First-principles data

crystal, space group, case, measured, functional, remark, result
vacancy-ordered double perovskite Cs2TeCl6, Fm-3m, -, "optical gap 3.15 eV (powder, 300 K, UV-vis absorption)", GGA-PBEsol, -, calculated band gap 2.58 eV
tetragonal SbSeO, #139, -, -, r2SCAN meta-GGA, -, volume 19.1 Å³/atom
Pt4Pd5, I4/mmm, at 2 GPa, -, r2SCAN meta-GGA, -, change in volume -0.896 %
orthorhombic RuW₅Ta₆, #71, -, -, PET-OMat-S (machine-learned potential), -, formation energy -0.17 eV/atom
Ba3Sc2Bi4, C2/m, -, -, r2SCAN meta-GGA, -, lattice constant a 15.81 Å; lattice constant b 4.954 Å; lattice constant c 10.80 Å; density 6.216 g/cm³; mean distance to the nearest neighbour 3.078 Å; β of the conventional cell 122.4 °
orthorhombic Ni₄Ti₃Ge₄, #71, at 3 gigapascals, -, SCAN+rVV10, "doubtful: the average over energy may be far from the value at the Fermi level itself, and can even change the other way", density of states within about 0.4 eV of the Fermi level 0.535 states/eV per atom
rhombohedral TiRuBi₂O₆, #166, at 4.5 gigapascals, -, r2SCAN meta-GGA, -, change in volume -3.443 %
trigonal AlInAs₂, #156, -, -, GGA-PBEsol, -, lowest optical phonon at the zone centre (negative if imaginary) 51.21 cm⁻¹